formula  space group  system  method  remark  result  measured
NiFe  Pmmn  (100) surface, t_film = 7.5 Å  r2SCAN  -  calculated band-gap energy 0.00 eV  -
NbMoS2Se2  Pm  -  rev-vdW-DF2  -  density of states N(E) averaged over approximately E_F ± 0.4 eV 0.548 states/eV per atom  -
Sr6MgCdIr2O12  R32  -  LDA  -  formation enthalpy -2.47 eV atom⁻¹  -
Fe2AlB2 MAB phase  -  neutral v_Al center, 25-atom supercell  PBE  -  density of states N(E) averaged over approximately E_F ± 0.4 eV 0.474 states/eV per atom; spin polarisation of the electronic states near the Fermi level 14.89 %; total spin magnetic moment of the cell 11.89 μ_B; largest local magnetic moment (spin contribution) 1.284 μ_B  -
ScAlN2  P3m1  neutral Al_i center, pure-element reservoirs, 36-atom supercell  PBEsol  -  ΔE_f 5.20 eV  -
TaNbW12  Cmmm  -  SCAN  doubtful: it includes the strain energy of another functional's geometry  mixing energy relative to NbW6 and TaW6 in the Fmmm structure -0.012 meV/atom  -
In3Ga5N8  P3m1  neutral Ga vacancy (site 1 of 5), 48-atom cell, from the pure elements  PET-OMat-S+D3(BJ) (machine-learned potential)  -  ΔE_f 6.94 eV  -
w-BN  -  -  HSE06  -  calculated minimum direct band gap 9.981 eV  BN (hexagonal (h-BN), P63/mmc): smallest direct gap = 6.4 eV (film, 300 K, photocurrent spectroscopy)
zinc-blende HgTe  -  neutral H_i center, 32-atom supercell, Te-rich conditions  PET-OMat-S (machine-learned potential)  -  ΔE_f 0.70 eV  -
W2CrMoO12  Pmm2  -  PBE0  -  calculated band-gap energy 2.86 eV  -
Pt5PdSi3  C2  Co substituting for Pd, 1 in 4  PBE  -  substitution energy E_sub 0.47 eV  -
NbW2Mo  P2/m  under +1% of biaxial strain in the (001) plane (on the ordered crystal's own axes)  PBEsol  -  a-axis lattice constant 2.772 Å; unit-cell edge length b 4.544 Å; lattice parameter c 5.215 Å  -
SnGeSTe  R3m  (11-20) surface, t_film = 4.2 Å  r2SCAN  doubtful: it includes the strain energy of another functional's geometry  γ_surf 0.12 J/m^2  -
zinc-blende ZnS  F-43m  (110) surface, t_film = 5.7 Å  rev-vdW-DF2  -  electron affinity 3.84 eV  electron affinity = 3.8 eV ((110) face, photoemission ionisation energy minus band gap)
Co3Ge2  P-6m2  (11-20) surface, t_film = 7.8 Å  PBE  -  density of states N(E) averaged over approximately E_F ± 0.2 eV 1.026 states/eV per atom; spin polarisation of the electronic states near the Fermi level -33.87 %; largest local magnetic moment (spin contribution) 0.961 μ_B  -
L10 PdPt  -  (110) surface, t_film = 17.5 Å  rev-vdW-DF2  -  density of states N(E) averaged over approximately E_F ± 0.2 eV 1.889 states/eV per atom  -
BiSbTe3  R3m  freestanding sheet, 2 layers thick  PBE+D3(BJ)  doubtful  VBM depth below vacuum 4.85 eV  -
In3GaSe4  Cm  freestanding sheet, 2 layers thick  PBE+D3(BJ)  -  average nearest-neighbor distance 2.587 Å; vertical height h between the lowest and highest atoms 13.61 Å; mean interlayer d-spacing 8.253 Å  -
SrGa2Al2  C2/m  (010) surface, t_film = 4.4 Å  PBE  doubtful: it includes the strain energy of another functional's geometry  γ_surf 0.76 J/m^2  -
Hf3MoN2  Amm2  -  PBE  -  calculated band-gap energy 0.00 eV  -
As2S3  -  sheet  PBE  -  electron affinity 3.73 eV  -
Hg6S5I  P1  two widely spaced dopants  PBE  -  minimum distance between the two iodine atoms 4.705 Å  -
β-NaS  -  neutral v_S center, 32-atom supercell, Na-rich conditions  PET-OMat-S (machine-learned potential)  -  ΔE_f -0.98 eV  -
TiTe2  -  Sb_Ti center in a sheet, 25% Sb-doped  LDA  -  density of states N(E) averaged over approximately E_F ± 0.4 eV 0.489 states/eV per atom  -